Calculated properties

DFT-HSE06 gives the (11-20) surface of Al2CTe (space group R3m) (5.4 Å film) (remark: doubtful: the step to a band edge, which was taken from another method's bands, may not hold here) a CBM depth below vacuum of 4.0 eV.
HSE06@PBE predicts that GeO4Si (space group Cmmm, no. 65) has a computed bandgap of 5.0 eV.
DFT (LDA) predicts that 2H-CdI2 (space group P-3m1) has a computed direct band gap of 2.300 eV. In experiments on CdI2 (P63mc), the smallest direct gap is 3.8 eV (at an unstated temperature, by optical reflectivity, on a single crystal).
DFT (LDA) gives the (11-20) surface of TiWN (space group P3m1) (4.5 Å film) a DOS within ~0.2 eV of EF of 0.663 states/eV per atom.
DFT-PBE predicts that the (110) surface of TiTaNbC3 (space group I4mm) (8.9 Å film) has a surface energy σ of 1.5 J m⁻².
DFT-r2SCAN gives the (010) face of barium copper fluoride (BaCuF4) (space group Cmc2_1, no. 36) (21.4 Å thin film) a maximum local spin moment of 0.796 μB.
DFT-PBEsol gives AsBInP (space group P3m1, no. 156) a lattice parameter a of 3.709 Å, a c lattice constant of 6.387 Å, a calculated density of 5.052 g cm⁻³, an avg. NN distance rNN of 2.147 Å and a closest atom–atom distance of 1.953 Å.
DFT-r2SCAN predicts that GeSe2Sn (space group R3m, no. 160) (remark: doubtful: it includes the strain energy of another functional's geometry) has an E_form of -0.3 eV atom⁻¹.
PBE+D3(BJ) predicts that a neutral Li vacancy (next to 4 Li and 4 Sn) in Li5Sn2 intermetallic (space group R-3m, no. 166) (28-atom host supercell) has a DOS within ~0.4 eV of EF of 0.180 states/eV per atom.
DFT-PBE predicts that neutral antisite Sb on the Ti sublattice in titanium antimonide (TiSb2) (space group I4/mcm, no. 140) (24-atom host supercell) has a DOS within ~0.4 eV of EF of 0.476 states/eV per atom.
DFT-PBEsol gives Mn2Fe3Pt3Ni4 (space group Pm) a DOS within ~0.4 eV of EF of 1.198 states/eV per atom, a DOS spin polarization near EF of -5.52 %, a maximum local spin moment of 3.115 μB and an excess enthalpy over a mechanical mixture of Pm Fe5Pt3Ni4 and Pm Mn5Pt3Ni4 of -7.004 meV per atom.
PET-OMat-S (machine-learned potential) predicts that InAu2BiSb2 (space group R3m) (remark: without LO-TO splitting) has a highest optical phonon frequency at Γ of 118 1/cm.
GFN1-xTB (tight binding) predicts that indium gallium nitride (InGaN2) (space group P3m1, no. 156) has an atomic volume of 15 Å³ per atom.
SevenNet-l3i5 (machine-learned potential) gives La2OSSe (space group Pmn2_1, no. 31) a polycrystalline transverse sound velocity of 1.978 km s⁻¹ and a θD from elastic constants of 228.0 K.
PET-OMat-S (machine-learned potential) gives cobalt nickel boride (CoNiB2) (space group P2_1/m, no. 11) an E_form of -0.3 eV atom⁻¹.
DFT (LDA) gives a neutral Al vacancy (site 3 of 5) in WMoAl10 intermetallic (space group P312, no. 149) (36-atom supercell, referenced to the pure elements) a formation energy E_f of 2.0 eV.
MACE-MPA-0 (machine-learned potential) gives neutral antisite Ga on the Al sublattice in Al2AsGa2P3 (space group Pmm2, no. 25) (32-atom supercell, referenced to the pure elements) a formation energy E_f of 0.4 eV.
DFT-PBEsol gives the neutral H interstitial in magnesium gallium nitride (MgGaN) (space group P4/nmm, no. 129) (24-atom host supercell) (remark: doubtful) a DOS within ~0.4 eV of EF of 0.098 states/eV per atom.
DFT-PBE predicts that In2GaScN4 (space group I-4) has a lattice parameter a of 4.877 Å, a c lattice constant of 9.770 Å, a calculated density of 5.722 g cm⁻³, an avg. NN distance rNN of 2.052 Å and an avg. distance from Sc to its 4 NNs of 2.100 Å.
DFT-r2SCAN predicts that the neutral H interstitial in tantalum niobium nitride (Ta4NbN5) (space group P-6m2, no. 187) (40-atom host supercell) (remark: doubtful: the average over energy may be far from the value at the Fermi level itself, and can even change the other way) has a DOS within ~0.4 eV of EF of 0.065 states/eV per atom.
DFT-PBEsol predicts that a sheet of InGaS2 (space group R3m) (3 layers) (remark: doubtful) has a CBM depth below vacuum of 5.3 eV.
DFT-r2SCAN predicts that a (110)-oriented film of RhAl intermetallic (ca. 8 Å thick) has a work function φ of 4.8 eV.
LAK predicts that ZrTaC2 (space group P4/mmm) has a DOS within ~0.4 eV of EF of 0.222 states/eV per atom.
DFT (LDA) predicts that a two-dimensional crystal of HfSSe (space group P3m1, no. 156) (layer count 3) (remark: doubtful) has an ionization potential (IP) of 5.8 eV.